Computed values

Hf3Ge2 (No. 127), (101) facet, 9.7 Å slab; r²SCAN+SOC; workfunction: 3.76 eV
Y2Rh3GaGe4 (No. 115), substitutional Cd impurity at the Ga site, site fraction 1/4; r²SCAN; density of states N(E) averaged over approximately E_F ± 0.4 eV: 0.441 states/eV per atom
Co2Pt3Ni (No. 1); GGA-PBEsol; V/N: 13.1 Å³ per atom
Sc2BiO2 (No. 139), (101) facet, 3.5 Å slab; MACE-MPA-0 (machine-learned potential); E_surf: 0.60 J m-2
Ta5Al3 (No. 69), substitutional Sc impurity at the Ta site (14-fold site), site fraction 1/20; HSE03; density of states N(E) averaged over approximately E_F ± 0.4 eV: 0.417 states/eV per atom
TiRh2Si (No. 139), neutral Si vacancy, supercell size: 32 atoms; r²SCAN; mean radial shift ⟨Δr⟩ of the defect's first neighbours (negative if inward): -0.029 Å; maximum host-atom displacement Δr_max: 0.261 Å
GdPdSb (P63mc), (10-10) surface, 7.9 Å film; r²SCAN; electron affinity: 4.38 eV
Pt3Au2Cu4 (No. 12), (100) facet, 8.0 Å slab; r²SCAN; ⟨d_NN⟩: 2.597 Å; slab thickness d between the centres of the outermost atoms: 6.624 Å; smallest interatomic separation: 2.573 Å
LiCaAs, thin film exposing the (001) face, slab thickness of about 8 Å; LDA; calculated E_g: 0.81 eV
Cd5Se2Te3 (No. 44); PBEsol+D3(BJ); calculated E_g: 0.46 eV; vs observed: CdSe0.4Te0.6 (alloy): band gap = 1.32 eV (minimum of gap versus composition)
Nb5Te4 (No. 87), (101) facet, 13.7 Å slab; HSE06 (remark: doubtful: it includes the strain energy of another functional's geometry); E_surf: 1.08 J m-2
Na3Ba3SbBi2 (No. 189); HSE06; hole effective mass (harmonic mean over directions): 0.224 m0
Rb2LiCrBr6 (No. 164), (10-10) facet, 12.6 Å slab; HISS; ionization energy: 6.95 eV
MoCr4Pt (No. 216), neutral interstitial H atom, 24-atom cell, μ_i = μ_i(pure element); HSE06 (remark: doubtful: it includes the strain energy of another functional's geometry); formation enthalpy: 0.11 eV
K3Ag3Sb2 (No. 166); r²SCAN; V/N: 31.1 Å³ per atom
Pd8GaGe2 (No. 71); r²SCAN; density of states N(E) averaged over approximately E_F ± 0.4 eV: 0.330 states/eV per atom
Sc3IrGa2Al3, thin film exposing the (10-10) face, ≈12-Å-thick layer with the outermost Ga substituted by Si, indices in the ordered crystal's lattice basis; BEEF-vdW; workfunction: 3.59 eV
V (No. 229), (11-20) facet, 10.7 Å slab; HSE06; calculated E_g: 0.00 eV; vs observed: bulk V (Im-3m): band gap = 0 eV (a metal, no gap)
Sr2SiO4 (No. 70), (001) facet, 6.4 Å slab; HISS; electron affinity: 1.89 eV
Sr2SiGeS6 (No. 225); WC; density of states N(E) averaged over approximately E_F ± 0.4 eV: 0.469 states/eV per atom
CaLaZnIn (No. 216), (110) facet, 10.7 Å slab; r²SCAN (remark: doubtful); density of states N(E) averaged over approximately E_F ± 0.2 eV: 0.626 states/eV per atom
SrCo4Ge6 (I-42m), (001) surface, 4.3 Å film; r²SCAN; ⟨d_NN⟩: 2.439 Å; slab thickness d between the centres of the outermost atoms: 3.684 Å; smallest interatomic separation: 2.378 Å
ζ-V4C3, (10-11) facet, 5.0 Å slab; GGA-PBEsol; density of states N(E) averaged over approximately E_F ± 0.2 eV: 0.617 states/eV per atom
MnIr2Al3 (No. 123); r²SCAN; density of states N(E) averaged over approximately E_F ± 0.2 eV: 0.289 states/eV per atom; electron spin polarization in an energy window around E_F: -18.87 %; largest on-site spin moment: 3.023 μB
TaW3S3Se5 (No. 6), neutral S vacancy (site 1 of 3), 24-atom cell, μ_i = μ_i(pure element); r²SCAN+D3(BJ); formation enthalpy: 3.47 eV
Ta3VMn2Os2 (No. 107); r²SCAN; V/N: 14.5 Å³ per atom
Y2RuNi (No. 225); SevenNet-0 (machine-learned potential); formation energy: -0.37 eV per atom
PbB2ZrO6 (No. 148), substitutional Bi impurity at the Pb site, site fraction 1/7; TM (remark: doubtful: it includes the strain energy of another functional's geometry); substitution energy E_sub: 2.56 eV
BeZn3Se4 (No. 160), (11-20) facet, 5.8 Å slab; r²SCAN; E_surf: 0.44 J m-2
Y2AuSi2 (No. 127), (100) facet, 13.6 Å slab; LDA; calculated E_g: 0.00 eV
GeSi7C2 (No. 1); GGA-PBEsol (remark: doubtful: it relaxed to a cell whose proportions differ from the given one's by over 8%); density of states N(E) averaged over approximately E_F ± 0.4 eV: 0.087 states/eV per atom
LaMnGe (No. 129), neutral Mn on the La site, 24-atom cell, μ_i = μ_i(pure element); LDA (remark: doubtful: it includes the strain energy of another functional's geometry); formation enthalpy: 2.32 eV